Simulation summary

AlSb [F-43m]; r²SCAN; computed widest gap in the density of states around E_F 1.500 eV; computed HOMO-LUMO gap 1.500 eV [measured: band gap = 1.6 eV (zincblende, 0 K)]
Sr2Ca2Zn3 [R-3m], (0001) surface, 8.8 Å film; LDA; density of electronic states g(E) within roughly 0.2 eV on either side of the Fermi level 0.828 states/eV per atom
orthorhombic ordered Sb2Se0.5Te2.5(100) surface [Imm2], 8.7 Å film; AM05 (remark: doubtful: it includes the strain energy of another functional's geometry); surface energy γ 0.17 J/m^2
hexagonal N3Nb2Ti [P-6m2], point defect C_N (next to 6 Nb), 1 in 12; GGA-PBEsol; density of electronic states g(E) within roughly 0.4 eV on either side of the Fermi level 0.505 states/eV per atom
cubic BPd6Zn2 [Fm-3m]; PET-MAD-S 1.6 (machine-learned potential); formation energy per atom -0.44 eV/atom
Pt2Ni2Cu5Al [C2], (100) surface, 6.3 Å film; r²SCAN; surface energy γ 1.66 J/m^2
CrWCN [P3m1], (11-20) surface, 5.6 Å film; r²SCAN (remark: doubtful: it includes the strain energy of another functional's geometry); surface energy γ 3.16 J/m^2
trigonal Hf2S(11-20) surface [P-3m1], 6.8 Å film; GGA-PBEsol; work function φ 3.47 eV
Li3Ba2NbN4 [C2/c]; optB88-vdW; computed lowest direct bandgap 2.575 eV
monoclinic BrClOOs [C2/c]; LDA; density of electronic states g(E) within roughly 0.4 eV on either side of the Fermi level 0.251 states/eV per atom; ΔE_mix vs. Immm OsOCl2 and Immm OsOBr2 4.886 meV per atom
tetragonal AgCsF3 [I4/mcm], point defect O_F (5-fold site), 16.7% O; r²SCAN; avg. dopant–NN distance 1.995 Å; relative change in mean atomic volume -0.282 %
monoclinic Cl4F2K2Ru [C2/m], neutral point defect v_Ru, 36-atom cell, from the pure elements; GGA-PBEsol; defect formation enthalpy ΔH_f 6.40 eV
tetragonal Co3La2NiSi4 [P-4m2], neutral point defect v_Co (site 1 of 3), 30-atom cell, from the pure elements; r²SCAN (remark: doubtful); defect formation enthalpy ΔH_f 1.57 eV
ZrSnSSe3 [Pmn21], sheet, 2 layers; HSE06+D3(BJ); computed band gap 0.46 eV
cubic AgCa2In(110) surface [Fm-3m], 5.3 Å film; MACE-MPA-0 (machine-learned potential); surface energy γ 0.52 J/m^2
tetragonal Au2Nb3(110) surface [I4/mmm], 4.8 Å film; GGA-PBEsol; surface energy γ 1.84 J/m^2
monoclinic Ge2Lu2O7 [C2/m]; MACE-MPA-0+D3(BJ) (machine-learned potential); cell volume per atom 13.5 A^3/atom [measured: Ge2Lu2O7 (P41212): volume = 12.43 Å³/atom (diffraction)]
orthorhombic ordered In0.4Ga0.6As0.4Sb0.6(100) surface [Imm2], 4.3 Å film; PET-OMAD-S+D3(BJ) (machine-learned potential); surface energy γ 0.67 J/m^2
1T-Te2Zr [P-3m1], point defect Y_Zr, 1 in 9; rev-vdW-DF2; density of electronic states g(E) within roughly 0.4 eV on either side of the Fermi level 0.309 states/eV per atom
YIrBi [P31m], neutral Ir vacancy (next to 3 Bi and 6 Y), 27-atom cell, from the pure elements; GGA-PBEsol; defect formation enthalpy ΔH_f 0.30 eV
monoclinic InLaO3 [P21/m], neutral point defect v_La, 30-atom cell, from the pure elements; r²SCAN+D3(BJ)-ATM (remark: doubtful: it includes the strain energy of another functional's geometry); defect formation enthalpy ΔH_f 14.43 eV
tetragonal Br4Rb2Se [I4/mmm], point defect I_Br, 1 in 16; PET-OMat-S (machine-learned potential); substitution energy E_sub 0.44 eV
Hf2TaS4Te2 [P3m1], Nb substituting for Ta, 1 in 4; r²SCAN+D3(BJ); density of electronic states g(E) within roughly 0.4 eV on either side of the Fermi level 0.348 states/eV per atom
rhombohedral C4HfTi2W [R-3m], point defect N_C (next to 3 Hf and 3 Ti), 1 in 16; r²SCAN (remark: doubtful: the cells may differ in a second way, such as a distortion that only some of them made, so their differences needn't come from the stated change); density of electronic states g(E) within roughly 0.4 eV on either side of the Fermi level 0.222 states/eV per atom
triclinic AsGa7P3Sb3 [P1]; revPBE0; computed widest gap in the density of states around E_F 0.768 eV; computed HOMO-LUMO gap 0.768 eV
Ta2VFe3 [R-3m]; GGA-PBEsol; density of electronic states g(E) within roughly 0.4 eV on either side of the Fermi level 1.214 states/eV per atom; spin polarization ratio near the Fermi energy -11.82 %; largest on-site spin moment 0.783 μB
GeS, point defect Cu_Ge in a sheet, 1 in 16; HSE (remark: doubtful); CBM depth below vacuum 6.13 eV
trigonal MoNb2S8Zr [P3m1]; rVV10; density of electronic states g(E) within roughly 0.4 eV on either side of the Fermi level 0.425 states/eV per atom; spin polarization ratio near the Fermi energy -7.78 %; largest on-site spin moment 0.299 μB
V4CuTe8 [F-43m], (001) surface, 5.4 Å film; r²SCAN; magnetic moment per atom 0.46 μ_B/atom
monoclinic CoFe6Mn6Ni2 [Cm]; GGA-PBEsol (remark: doubtful); formation energy per atom 0.02 eV/atom
hexagonal In3IrLa3Sn2 [P-62m], point defect Y_La, 16.7% Y; r²SCAN+SOC; density of electronic states g(E) within roughly 0.4 eV on either side of the Fermi level 0.363 states/eV per atom
monoclinic FeP4Ru(110) surface [P2/m], 12.2 Å film; GGA-PBEsol; surface energy γ 1.73 J/m^2